In the lab, SiC (F-43m) shows a shear modulus of 192 GPa (zinc blende (3C, beta), quoted earlier experiment), a Young's modulus of 414 GPa (polycrystal, chemically vapor deposited, fully dense), a Poisson's ratio of 0.19 (β) and a longitudinal speed of sound of 11.2 km/s (cubic). In the lab, SiC (phase not stated) shows a transverse speed of sound of 7.54 km/s (ceramic, armour-grade tile, density 3.152 g/cm3, ultrasonic).
Task: estimate the GFN1-xTB (tight binding) result for 3C-SiC (F-43m).
Answer: Hill-averaged shear modulus G_H 137.3 GPa, isotropic Young's modulus in the Voigt–Reuss–Hill (VRH) scheme 336.7 GPa, mixing enthalpy (reference states: C and Si, both in space group Fd-3m) 27.48 meV/atom, ν_VRH 0.226, polycrystalline longitudinal elastic wave velocity v_l 11.46 km/s and polycrystalline shear wave velocity 6.819 km/s

Q: What does MACE-MPA-0 (machine-learned potential) give for triclinic Cs4Li3NaO8Si2 (P1)?
A: The Hill-averaged shear modulus G_H is 15.59 GPa, the isotropic Young's modulus in the Voigt–Reuss–Hill (VRH) scheme is 40.59 GPa, the ω_max(Γ) of the simulation cell is 909.7 cm-1, the formation energy referenced to the P-1 phases of Cs2Li2SiO4 and Cs2Na2SiO4 is 14.85 meV/atom, the ν_VRH is 0.302 and the polycrystalline longitudinal elastic wave velocity v_l is 3.706 km/s.

Task: estimate the DFT (LDA) result for cubic ordered Sn0.375Si0.125Ge0.5 (P-43m).
Answer: Hill-averaged shear modulus G_H 41.37 GPa, isotropic Young's modulus in the Voigt–Reuss–Hill (VRH) scheme 101.3 GPa, formation energy referenced to the F-43m phases of SiGe and SnGe 26.73 meV/atom, ν_VRH 0.225, empirical Vickers hardness estimate 6.247 GPa and polycrystalline longitudinal elastic wave velocity v_l 4.598 km/s

Task: estimate the Tersoff (force field) result for cubic ordered Si0.125Ge0.875 (P-43m).
Answer: Hill-averaged shear modulus G_H 57.68 GPa, isotropic Young's modulus in the Voigt–Reuss–Hill (VRH) scheme 138.9 GPa, mixing enthalpy (reference states: Si and Ge, both in space group Fd-3m) 3.595 meV/atom, ν_VRH 0.204, empirical Vickers hardness estimate 8.709 GPa and polycrystalline longitudinal elastic wave velocity v_l 5.572 km/s

Task: estimate the SevenNet-l3i5+D3(BJ) (machine-learned potential) result for LuNbS6 (Pm).
Answer: Hill-averaged shear modulus G_H 17.43 GPa, isotropic Young's modulus in the Voigt–Reuss–Hill (VRH) scheme 45.50 GPa and ν_VRH 0.305

Task: estimate the PET-OMat-S (machine-learned potential) result for orthorhombic Al2CoNi (Pmma).
Answer: Hill-averaged shear modulus G_H 48.37 GPa, isotropic Young's modulus in the Voigt–Reuss–Hill (VRH) scheme 132.2 GPa, ν_VRH 0.366, polycrystalline longitudinal elastic wave velocity v_l 6.168 km/s, polycrystalline shear wave velocity 2.835 km/s and Debye temperature (elastic) 417.3 K

Q: What does GFN1-xTB (tight binding) give for tetragonal AlAs3Ga2 (I-4m2)?
A: The Hill-averaged shear modulus G_H is 27.89 GPa, the isotropic Young's modulus in the Voigt–Reuss–Hill (VRH) scheme is 72.23 GPa, the elastic stiffness constant C11 is 100.0 GPa, the elastic stiffness constant C12 is 30.37 GPa, the elastic stiffness constant C13 is 45.86 GPa and the elastic stiffness constant C33 is 83.85 GPa.

Q: What does DFT (PBE) give for rhombohedral Al2AsGa2Sb3 (R3m)?
A: The Hill-averaged shear modulus G_H is 30.62 GPa, the isotropic Young's modulus in the Voigt–Reuss–Hill (VRH) scheme is 76.34 GPa, the elastic stiffness constant C11 is 95.16 GPa, the elastic stiffness constant C12 is 29.58 GPa, the elastic stiffness constant C13 is 25.15 GPa and the elastic stiffness constant C33 is 101.6 GPa.